First-principles data

PBEsol+DMFT run on C11H15CuCl2N2O2 [P1], at 2 GPa finished: calculated band-gap energy = 0.42 eV
DFT-PBEsol run on YAu2Zn5 [Immm], (001) plane strained biaxially by +1.5%, remaining dimensions unchanged finished: calculated band-gap energy = 0.00 eV
HSE06+D3(BJ) run on C10H6S2 [P-1], pressure: 1 GPa finished: calculated band-gap energy = 3.02 eV
WC run on TiHg [P4/nmm] finished: calculated band-gap energy = 0.00 eV
DFT-r2SCAN run on AgMn2GaTe4 [I-42m] (remark: not the ground state) finished: calculated band-gap energy = 0.00 eV
DFT-PBEsol run on WRu3CoSi5 [P4mm], under biaxial strain of +2.4% in the (001) plane finished: calculated band-gap energy = 0.00 eV
DFT (LDA) run on MgAgAs-type ErNiSb finished: calculated band-gap energy = 0.00 eV
DFT-HSE06 run on Gd2CrO6 [I-42m], at the lattice parameters of Gd2MoO6 finished: calculated band-gap energy = 3.52 eV
DSH run on perovskite CdSnO3 finished: calculated band-gap energy = 3.20 eV; vs experimental value: optical gap 3.0 eV (at an unstated temperature)
rMS-RPBEl run on GeSi7C2 [Imm2], on the lattice of SnSi7C2 finished: calculated band-gap energy = 0.00 eV
B3LYP run on ordered Ge0.875Si0.125 [P-4m2], under biaxial strain of -2.4% in the (001) plane (remark: doubtful: the k-mesh, or the interpolation on it, may be too coarse) finished: calculated band-gap energy = 1.32 eV
vdW-DF-C09 run on SnGeBi4Te8 [Cm], +3% [010] uniaxial strain, lateral dimensions fixed finished: calculated band-gap energy = 0.20 eV
HSEsol run on Ag3CuSe2 [Ibam] finished: calculated band-gap energy = 0.94 eV
PBE0 run on ScInAl2N4 [P3m1], -3% uniaxial deformation along [0001] finished: calculated band-gap energy = 3.76 eV
DFT-HSE06 run on VNi3Se4 [P-42m], +2% biaxial strain in the (001) plane, other dimensions held finished: calculated band-gap energy = 0.00 eV
r2SCANh run on ScOI [C2/m] finished: calculated band-gap energy = 3.01 eV
r2SCANh run on InAl3AsSb3 [Pmm2] finished: calculated band-gap energy = 1.41 eV
DFT-HSE06 run on thortveitite-type Mg2As2O7, +1% uniaxial deformation along [010] finished: calculated band-gap energy = 5.37 eV
HSE06+D3 run on C4H12Si [Pnma] finished: calculated band-gap energy = 7.20 eV
DFT-HSE06 run on GeSe2 [I-42d], at 6 GPa finished: calculated band-gap energy = 1.64 eV; vs experimental value: GeSe2 (amorphous, glass) at ambient pressure: optical gap 2.24 eV (approximate)
DFT (LDA) run on ordered AlAs0.75Sb0.25 [R3m], -2% uniaxial deformation along [0001] finished: calculated band-gap energy = 0.75 eV
DFT-PBEsol run on MnPd2Zn [Fm-3m] finished: calculated band-gap energy = 0.00 eV
DFT-r2SCAN run on PtPd2In [P4/mmm] finished: calculated band-gap energy = 0.00 eV
DFT (LDA) run on Ti2Ir4Ni2B [I4/mmm] finished: calculated band-gap energy = 0.00 eV